DFT results

## Al$_{2}$GaScN$_{4}$ (space group Cmmm)
hybrid DFT (HSE06) results
calculated lowest direct band-gap energy E$_{dir}$: 3.577 eV

## InTi$_{2}$N (space group R$\bar{3}$m)
rVV10 results
N(E) within ~0.2 eV of E$_{F}$: 0.682 states/eV per atom
⟨v$_{F}$⟩: 2.325 10⁵ m/s

## InZnRh$_{2}$ (space group P4/mmm), -2% (110) biaxial strain
hybrid DFT (HSE06) results
mean atomic volume: 14.5 A^3/atom

## SnSi$_{5}$C$_{6}$ (space group P$\bar{4}$m2)
M11 results
calculated lowest direct band-gap energy E$_{dir}$: 6.850 eV

## SnCu$_{2}$Cl$_{6}$ (space group R3), -3% (0001) biaxial strain
HSE06+D3(BJ) results
calculated VBM–CBM gap: 2.39 eV

## NbLuO$_{4}$ (space group F$\bar{4}$3m)
r2SCAN+D3(BJ) results
mean atomic volume: 30.7 A^3/atom

## Ba2PtCuSb2 (space group P-6m2)
DFT (r2SCAN) results
N(E) within ~0.2 eV of E$_{F}$: 0.410 states/eV per atom
direction-averaged Drude plasma frequency: 3.171 eV
ω$_{p}$ (basal plane): 3.880 eV
c-axis Drude plasma frequency: 0.228 eV
orientationally averaged ρλ figure of merit: 34.63 10⁻¹⁶ Ω m²
ρλ perpendicular to the c-axis: 23.30 10⁻¹⁶ Ω m²

## MgCd3Pt4In4 (space group P-43m)
DFT (PBEsol) results
longitudinal acoustic velocity (polycrystalline average): 3.461 km/s
isotropic aggregate V$_{S}$: 1.361 km/s
Debye temperature (elastic): 165.9 K

## Ta$_{2}$ScLuO$_{8}$ (space group P2)
DFT (r2SCAN) results
isotropic shear modulus μ (Hill approximation): 70.37 GPa
Hill-averaged Young's modulus: 185.7 GPa
highest Gamma-point phonon wavenumber of the calculated cell: 827.5 cm⁻¹
ΔE$_{mix}$ vs. P2/c ScTaO$_{4}$ and P2/c LuTaO$_{4}$: 9.717 meV atom⁻¹
Poisson's ratio (Hill): 0.319
longitudinal acoustic velocity (polycrystalline average): 5.720 km/s

## Ga$_{2}$Ir (space group P$\bar{6}$2m)
SG4 results
mean atomic volume: 14.7 A^3/atom
experiment: Ga2Ir (Cmcm): volume 15.32 Å³/atom (diffraction)

## Ga4Al3PAs6 (space group R3m), +1.5% uniaxial strain along [0001]
SevenNet-0 (machine-learned potential) results
remark: without LO-TO splitting
highest Γ-point phonon frequency: 354 cm⁻¹

## WMgO$_{4}$ (space group Cmcm)
DFT (r2SCAN) results
mean atomic volume: 13.2 A^3/atom
experiment: WMgO4 (P2/c): volume 10.98 Å³/atom (diffraction)

## InNaCl$_{4}$ (space group I$\bar{4}$)
DFT (PBEsol) results
C$_{11}$: 2.63 GPa
C$_{12}$: 4.51 GPa
C$_{13}$: 1.94 GPa
C$_{33}$: 2.72 GPa
C$_{44}$: 1.55 GPa

## CoMn$_{3}$Rh$_{2}$Ti$_{6}$ (space group I4mm)
MACE-MPA-0 (machine-learned potential) results
mean atomic volume: 13.7 A^3/atom

## ZrZnIn$_{2}$N$_{4}$ (space group Pm)
revTPSS results
harmonic mean of the directional hole effective masses: 0.310 m_0

## GaGeAs (space group R$\bar{3}$m)
r2SCAN+SOC results
calculated lowest direct band-gap energy E$_{dir}$: 0.338 eV

## AgY$_{2}$Ge (space group Amm2)
DFT (PBEsol) results
mean atomic volume: 23.3 A^3/atom

## Pt$_{2}$S$_{3}$Te (space group P3m1), +1.5% (0001) biaxial strain
BEEF-vdW results
remark: doubtful: it relaxed to a cell whose proportions differ from the given one's by over 8%
elastic strain energy: 4.210 meV atom⁻¹
mean in-plane stress σ$_{∥}$ (positive = tensile): 1.961 GPa

## Zn$_{2}$MgSSe$_{2}$ (space group I$\bar{4}$m2), +3% (100) biaxial strain
DFT (PBEsol) results
calculated VBM–CBM gap: 1.44 eV

## Si2C (space group I-4m2)
HSE03+SOC results
calculated VBM–CBM gap: 0.00 eV

## AgCuGeS$_{2}$Te (space group Cm), +3% (010) biaxial strain
DFT (PBEsol) results
remark: without LO-TO splitting
highest Γ-point phonon frequency: 343 cm⁻¹

## AlNaSe$_{2}$ (space group C2/c), +1.6% (001) biaxial strain
hybrid DFT (HSE06) results
unit-cell parameter a: 8.903 Å
unit-cell parameter b: 9.504 Å
cell length c: 6.214 Å
density: 3.285 g cm⁻³
avg. NN distance r$_{NN}$: 2.533 Å
shortest Al–neighbor distance in the first coordination shell: 2.399 Å

## InAlAsSb (space group R3m)
HISS results
calculated lowest direct band-gap energy E$_{dir}$: 0.693 eV

## Zn$_{2}$Pb$_{2}$SSe$_{3}$ (space group Pm)
optPBE-vdW results
effective mass of electrons: 0.25 m_0